DFT results

At the DFT-LDA level, LaCoP (I41md, #109) (+1.6% biaxial strain parallel to (001)) shows a V/N of 18.3 Å³/atom. According to GGA-PBEsol, Na2Pb2S3 (C2/m, #12) (remark: without LO-TO splitting) has an ω_max(Γ) of 251 1/cm. At the HISS level, FePd2Al3 (P-3m1, #164) (remark: not the ground state) shows a magnetic moment per atom of 0.46 μB/atom. According to r2SCAN meta-GGA, Mg4La2ZnHg3 (Amm2, #38) (remark: doubtful: the cell and its end members may not have kept one structure) has an energy of mixing ΔE_mix (reference states: Mg2LaZn2 and Mg2LaHg2, both in space group I4/mmm) of -1.205 meV per atom. At the HSE06 hybrid DFT level, iron monoxide (Cmcm, #63) shows a maximum spin magnetic moment on a single atom of 3.600 μ_B. Measurements on FeO (Fm-3m) find an ordered moment of 4.03 μB (for Fe, for the composition Fe₀.₉₉O, at 8 K, by neutron diffraction, on a powder). At the EAM (force field) level, Co5NiPt3 (P31m, #157) shows a transverse sound velocity vt of the polycrystalline aggregate of 2.029 km/s and a Debye temperature from elastic constants of 294.5 K. According to HLE16, MgCd3SeSTe2 (Pm, #6) has a computed band gap of 1.88 eV. According to DFT-LDA, SrCu2O2 (I41/amd, #141) has a V/N of 13.7 Å³/atom. At the HSE06 hybrid DFT level, NiAgCu3 (R3m) (remark: doubtful) shows a V/N of 13.2 Å³/atom. At the PET-MAD-S 1.6 (machine-learned potential) level, LaY2In (P4/mmm, #123) (remark: without LO-TO splitting) shows an ω_max(Γ) of 137 1/cm. At the HISS level, CdGaPSe (R3m, #160) shows a computed band gap of 2.01 eV. According to r2SCAN meta-GGA, ScAgO2 (P63/mmc, #194) (-0.5% biaxial strain parallel to (0001)) has a V/N of 13.8 Å³/atom. According to PET-MAD-S 1.6 (machine-learned potential), ScInN2 (R-3m, #166) has a V/N of 11.9 Å³/atom. At the r2SCAN meta-GGA level, Al4NP2As (P-4m2, #115) (remark: without LO-TO splitting) shows an ω_max(Γ) of 529 1/cm. At the PET-OMat-S (machine-learned potential) level, Y6In2GaP3 (C2/m, #12) (+1% biaxial strain parallel to (010)) shows an energy difference ΔE with respect to the unstrained lattice of 1.664 meV per atom and a mean in-plane normal stress in the tension-positive convention of 1.040 GPa. According to HSE06 hybrid DFT, Na2ZnSiSe2S2 (C2, #5) (remark: doubtful: it relaxed to a cell whose proportions differ from the given one's by over 8%) has a transverse sound velocity vt of the polycrystalline aggregate of 1.977 km/s and a Debye temperature from elastic constants of 228.7 K. At the HSEsol level, Li3Ga (Fm-3m, #225) (-2.4% biaxial strain parallel to (110)) shows a V/N of 15.1 Å³/atom. According to r2SCAN meta-GGA, ScPb (P21/m) has a D(E) averaged from about 0.4 eV below to about 0.4 eV above EF of 0.593 states/eV per atom. According to HSE06 hybrid DFT, Ag2AlGaS2Te2 (P1, #1) has a V/N of 25.8 Å³/atom. According to HSE06 hybrid DFT, PtCu2Al (I-4m2) (on the lattice of PtNi2Al) (remark: without LO-TO splitting) has an ω_max(Γ) of 305 1/cm. At the r2SCAN meta-GGA level, SrAlF6 (Fm-3m, #225) shows a lattice parameter a of 8.411 Å, a mass density of 2.552 g/cm3, a mean nearest-neighbour distance of 1.870 Å, a minimum first-shell distance around F of 1.792 Å and a first-shell F bond distance (max.) of 1.792 Å. At the HSE06 hybrid DFT level, Ga2MoWO8F2 (P-4m2, #115) shows a V/N of 13.2 Å³/atom. According to MACE-MPA-0 (machine-learned potential), Nb2S5 (C2/m, #12) (remark: doubtful: it relaxed to a cell whose proportions differ from the given one's by over 8%) has a wavenumber of the lowest-lying optical phonon at the Brillouin zone centre (negative if imaginary) of -77.44 1/cm. According to PBE0, Ca2Ag2SeTeF2 (P4mm) has a bulk modulus of 59 GPa.